Simulation summary

We ran HSEsol on rhombohedral ordered Mg0.5Zn0.5Se (R-3m) (+2% (0001) biaxial strain) and found that its calculated energy gap is 1.1 eV.
When cubic BAs (+1.2% (110) biaxial strain) is calculated with AM05, the calculated energy gap is 1.0 eV. As measured, unstrained BAs (zincblende, F-43m) has a band gap of 1.82 eV.
We ran PBEsol on rhombohedral Al1 As1 B1 N1 (R3m) (+1.6% (10-10) biaxial strain) and found that its calculated energy gap is 0.0 eV.
We ran PBE on tetragonal SiS2 (I-42d) (-4.5% biaxial strain in the (001) plane) and found that its calculated energy gap is 3.0 eV.
When Ag2PtCl6 (Fm-3m) is calculated with WC, the calculated energy gap is 1.1 eV.
When rutile-type SiO2 (P = 4 GPa) is calculated with GW (G0W0 from PBE), the calculated energy gap is 8.2 eV. In experiments on SiO2 (P42/mnm) at ambient pressure, the optical gap is 8.75 eV (single crystal, 290 K, optical absorption threshold).
When rock-salt MgS (P = 15 GPa) is calculated with PBEsol, the calculated energy gap is 3.0 eV.
When trigonal C2 Si1 Ti1 (P3m1) is calculated with PBEsol, the calculated energy gap is 1.0 eV.
We ran GW (G0W0 from PBE) on wurtzite AlN (P63mc) (-2% biaxial strain in the (0001) plane) and found that its calculated energy gap is 6.1 eV. Measurements on unstrained AlN (wurtzite, P63mc) find a band gap of 6.28 eV (300 K).
We ran WC on sphalerite-type CdTe (P = 6 GPa) and found that its calculated energy gap is 1.1 eV. Measurements on CdTe (sphalerite, F-43m) at ambient pressure find a band gap of 1.5 eV (at Γ).
We ran PBEsol on antiperovskite Rb3AuO (Pm-3m) (remark: doubtful: the gap is so narrow that the bands may be crossed or inverted) and found that its calculated energy gap is 0.1 eV.
When 2H-ZnS (+1.6% (0001) biaxial strain) is calculated with HSE03, the calculated energy gap is 3.2 eV. When unstrained ZnS (2H, P63mc) is measured, the band gap is 3.91 eV (2 K, gap at Gamma).
We ran HSE06@PBE on rhombohedral ordered ZnS0.5Te0.5 (R3m) (uniaxial strain ε = -1.5% along [0001]) and found that its calculated energy gap is 1.2 eV. In the lab, unstrained ZnS0.5Te0.5 (alloy) shows a band gap of 2.36 eV.
We ran r2SCAN on Al2PAs (P-4m2) and found that its calculated energy gap is 1.8 eV.
We ran HSE06@PBE on orthorhombic zinc selenide ZnSe (Cmc21) and found that its calculated energy gap is 2.4 eV. As measured, ZnSe (F-43m) has a band gap of 2.7 eV (p-type).
We ran PBEsol on rock-salt BaSe (Fm-3m) (+2% biaxial strain in the (001) plane) and found that its calculated energy gap is 1.8 eV. In the lab, unstrained BaSe (NaCl structure, Fm-3m) shows a band gap of 3.42 eV (2 K, indirect, X-Gamma).
We ran GW (G0W0 from PBE) on cassiterite (SnO2) (P = 6 GPa) and found that its calculated energy gap is 2.8 eV. Experiment gives SnO2 (tetragonal, P42/mnm) at ambient pressure a band gap of 3.6 eV.
We ran LDA on cubic ordered Cs0.25Rb0.75I (Pm-3m) and found that its calculated energy gap is 3.8 eV.
We ran AM05 on ScAlN2 (R-3m) (-2.4% biaxial strain in the (0001) plane, other dimensions held) and found that its calculated energy gap is 0.6 eV.
When trigonal Al1 As1 In1 Sb1 (P3m1) is calculated with PBEsol, the calculated energy gap is 0.0 eV.
When tetragonal ordered AlAs0.5Sb0.5 (P-4m2) is calculated with PBEsol+SOC, the calculated energy gap is 0.4 eV.
When rhombohedral H1 N1 Sr2 (R-3m) (uniaxial strain ε = +1.2% along [11-20]) is calculated with PBEsol, the calculated energy gap is 1.8 eV.
We ran LDA on monoclinic copper aluminum gallium oxide Cu3AlGa2O6 (C2/m) and found that its calculated energy gap is 1.5 eV.
We ran LDA on tetragonal Ni1 P4 Si3 (I-42m) and found that its calculated energy gap is 0.3 eV.
We ran HSE06 on rock-salt ZnTe (Fm-3m) and found that its calculated energy gap is 0.0 eV. When ZnTe (sphalerite, F-43m) is measured, the band gap is 2.25 eV (at Γ).
When B1 SrTe (P = 4 GPa) is calculated with HSE06@PBE, the calculated energy gap is 2.1 eV. In the lab, SrTe (Fm-3m) at ambient pressure shows a smallest direct gap of 3.6 eV (optical spectroscopy).
When tetragonal Al3 As2 P1 (I-4m2) is calculated with GW (G0W0 from PBE), the calculated energy gap is 2.1 eV.
We ran PBE on rhombohedral N2 Si1 Zn1 (R-3m) (-2% (11-20) biaxial strain) and found that its calculated energy gap is 2.4 eV.
We ran GW (G0W0 from PBE) on c-BN (uniaxial strain ε = -3% along [110]) and found that its calculated energy gap is 5.8 eV. Experiment gives unstrained BN (cubic, F-43m) a band gap of 6.0 eV.
When cubic Cs2AgSbCl6 (+3.6% (111) biaxial strain) is calculated with HSE06@PBE, the calculated energy gap is 2.3 eV.
We ran LDA on kotulskite (PdTe) (P63/mmc) (+1.5% (0001) biaxial strain, out-of-plane dimension fixed) and found that its calculated energy gap is 0.0 eV. Experiment gives unstrained PdTe (NiAs type, P63/mmc) a band gap of 0 eV (a metal, no gap).
We ran PBEsol on 2H-AgCoO2 (remark: doubtful) and found that its calculated energy gap is 0.3 eV.